Computed values

| compound | space group | system | method | volume [Å³/atom] | measured |
|---|---|---|---|---|---|
| ordered Mg0.5Zn0.5Te | P3m1 | -0.8% biaxial strain in the (0001) plane | PBEsol | 30.3 | - |
| In2Ga2NAs3 | Pm | - | PBEsol | 21.6 | - |
| SnGe3O8 | Immm | - | PBEsol | 10.1 | - |
| gamma-silver iodide | - | - | r2SCAN | 35.6 | volume 34.31 Å³/atom (diffraction) |
| AgIn | P-6m2 | - | PET-OMat-S (machine-learned potential) | 21.5 | - |
| CaSnS2 | R-3m | - | PBEsol | 23.5 | - |
| InFe3O6 | R3 | - | PBEsol | 10.5 | - |
| antifluorite magnesium silicide | - | - | SevenNet-l3i5 (machine-learned potential) | 21.4 | volume 21.22 Å³/atom (diffraction) |
| VSnS4 | P3m1 | -2.25% biaxial strain in the (0001) plane | PET-OMat-S+D3(BJ) (machine-learned potential) | 19.3 | - |
| In (indium) | Pm-3m | - | PBEsol | 27.5 | In (I4/mmm): volume 26.14 Å³/atom (diffraction) |
| LuAlO3 | Imma | - | SevenNet-0 (machine-learned potential) | 10.1 | - |
| Li2NaAs | Fm-3m | - | PW91 | 16.7 | - |
| rutile tin dioxide | - | started as rutile | PBE | 12.6 | volume 11.92 Å³/atom (diffraction) |
| Cu3Au-type Pt3Mn | - | no spin | PBE | 14.5 | Pt3Mn (Pm-3m): volume 14.80 Å³/atom (diffraction) |
| SrPtSb | P-6m2 | +0.75% biaxial strain in the (0001) plane | PBEsol | 26.2 | - |
| ThAu2Al2 | P4/nmm | +1.5% biaxial strain in the (110) plane | r2SCAN | 20.5 | - |
| Ge3Hf3N8 | P-6 | - | PBEsol | 14.5 | - |
| CuPt-ordered In0.5Ga0.5Sb | R3m | at 4 GPa | PBE+D3(BJ) | 29.6 | - |
| GaP (gallium phosphide) | R-3m | +1% biaxial strain in the (11-20) plane | PBE | 21.3 | unstrained GaP (F-43m): volume 20.24 Å³/atom (diffraction) |
| HfMoN2 | P-6m2 | - | optB88-vdW | 10.9 | - |
| Sr2SeSO2 | Cc | +1% biaxial strain in the (001) plane | PET-MAD-S 1.6+D3(BJ) (machine-learned potential) | 21.5 | - |
| fluorite-type magnesium fluoride | Fm-3m | - | r2SCAN | 9.9 | MgF2 (P42/mnm): volume 10.73 Å³/atom (diffraction) |
| CuSe (copper(II) selenide) | P4_2/mmc | - | SevenNet-0 (machine-learned potential) | 21.7 | CuSe (P63/mmc): volume 19.31 Å³/atom (diffraction) |
| ordered HgSe0.25Te0.75 | R3m | +1% uniaxial strain along [0001] | PBE | 35.6 | - |
| LaTiAl2O6 | P4/nbm | - | MACE-MPA-0 (machine-learned potential) | 10.4 | - |
| ordered Hf0.25Ti0.75Si2 | Amm2 | - | r2SCAN | 14.7 | - |
| SrTi2B2O7 | R32 | - | MACE-MPA-0+D3(BJ) (machine-learned potential) | 15.8 | - |
| ordered Mg0.5Zn0.5O | P3m1 | P3m1 order with 17% unlike pairs | PBEsol | 11.9 | - |
| IrNiSi2 | Pmn2_1 | +3% biaxial strain in the (001) plane | PBE | 14.0 | - |
| orthorhombic tridymite (SiO2) | C2221 | -1.2% biaxial strain in the (001) plane | PBE+D3(BJ) | 13.0 | unstrained SiO2 (C2221): volume 15.08 Å³/atom (diffraction) |
| CoNi4Cu5 | P-6m2 | - | EAM (force field) | 11.5 | - |
| KScNb2O6 | I-42m | - | PBEsol | 12.0 | - |